DFT results

Q: What does SCAN0 give for Ag2ScInS4 [I-4, tetragonal]?
A: The calculated bandgap is 3.6 eV.

Task: estimate the HSE06 result for CdAl2Se3Te [P1, triclinic].
Answer: calculated bandgap 2.7 eV

Experiment gives ScNbO4 (monoclinic wolframite-type, P2/c) a band gap of 4.8 eV (powder, UV-vis diffuse reflectance).
Task: estimate the r2SCAN result for ScNbO4 (scandium niobate) [I41/a, tetragonal].
Answer: calculated bandgap 3.8 eV

Measurements on PdIn (B2, Pm-3m) find a band gap of 0 eV (a metal, no gap).
Q: What does rev-vdW-DF2 give for PdIn [Pnma, orthorhombic]?
A: The calculated bandgap is 0.0 eV.

Task: estimate the HSE06 result for Ca2Pd2Ag [Immm, orthorhombic].
Answer: calculated bandgap 0.0 eV

Q: What does HSE06 give for K2GaF5 [P4/mmm, tetragonal]?
A: The calculated bandgap is 7.9 eV.

Q: What does PBEsol give for LT-TiPtGe (-1.5% biaxial strain in the (110) plane)?
A: The calculated bandgap is 0.8 eV.

Q: What does HSE06 give for Mg2AgPtSb2 [P-4m2]?
A: The calculated bandgap is 0.0 eV.

Q: What does HSE06 give for ordered Mg0.4Hg0.6Te [I-4m2, tetragonal]?
A: The calculated bandgap is 1.0 eV.

Q: What does HSE06 give for BeCd4S2Te3 [R3m, rhombohedral]?
A: The calculated bandgap is 1.0 eV.

Q: What does vdW-DF-cx give for Lu3RhNi2 [P4/mmm, tetragonal]?
A: The calculated bandgap is 0.0 eV.

Q: What does HISS+SOC give for CdBeZn2S4 [P3m1, trigonal] (+6.75% shear strain between [1-100] and [0001])?
A: The calculated bandgap is 3.4 eV.

Q: What does TASK give for FrNaHgS2 [I-4m2]?
A: The calculated bandgap is 1.7 eV.

Q: What does rev-vdW-DF2 give for CaAg3Ga2 [Cmmm, orthorhombic]?
A: The calculated bandgap is 0.0 eV.

Task: estimate the r2SCAN+D3(BJ) result for MgPd2Au [C2/m].
Answer: calculated bandgap 0.0 eV

Q: What does HSE06 give for Mg2Hg4TeSSe4 [C2/m, monoclinic]?
A: The calculated bandgap is 0.0 eV.

Task: estimate the PBEsol result for Ni6Ge2Si [P-6, hexagonal].
Answer: calculated bandgap 0.0 eV

Task: estimate the HISS result for BeCdSnSiP4 [I-4].
Answer: calculated bandgap 1.8 eV

Task: estimate the HISS result for P2S3 [P21/c].
Answer: calculated bandgap 3.6 eV

Task: estimate the DD-PBE0 result for SrSbAsO6 [P312].
Answer: calculated bandgap 6.3 eV

Q: What does HSE03 give for L1₁-ordered PtCu (+4.5% biaxial strain in the (11-20) plane)?
A: The calculated bandgap is 0.0 eV.

Task: estimate the HISS result for BaGa2 [Fd-3m, cubic].
Answer: calculated bandgap 0.0 eV

Task: estimate the HSE06 result for Ge2S3 [R-3, rhombohedral] (-2% uniaxial strain along [0001]).
Answer: calculated bandgap 0.8 eV

Q: What does HSE06 give for HfNi2Si2 [I4/mmm, tetragonal] (at 15 GPa)?
A: The calculated bandgap is 0.0 eV.

Task: estimate the HSE06 result for ordered Ba0.5Sr1.5Zn [P4mm, tetragonal] (-1% uniaxial strain along [001]).
Answer: calculated bandgap 0.0 eV

Q: What does HSE06 give for CsK2Cl3 [P-3m1, trigonal] (on the lattice of CsK2Br3)?
A: The calculated bandgap is 5.8 eV.

In experiments on CuGaS2 (chalcopyrite, I-42d), the band gap is 2.43 eV (300 K).
Q: What does HSE06 give for CuAu-type copper gallium disulfide?
A: The calculated bandgap is 1.7 eV.

Q: What does HISS give for Sr4SbBiO [I4mm, tetragonal]?
A: The calculated bandgap is 1.8 eV.

Q: What does HSE06 give for ordered MgS0.2Te0.8 [I-4m2, tetragonal]?
A: The calculated bandgap is 3.0 eV.

Task: estimate the r2SCAN result for ordered K0.75Na0.25Cl [Cmmm, orthorhombic].
Answer: calculated bandgap 5.7 eV

Q: What does WC give for Ca3Al4Zn2 [P-62m, hexagonal] (on the lattice of Ca3Al4Sn2)?
A: The calculated bandgap is 0.0 eV.

Task: estimate the HSE06 result for Ga2BAs3 [I-4m2, tetragonal] (+3% biaxial strain in the (001) plane, other dimensions held).
Answer: calculated bandgap 1.2 eV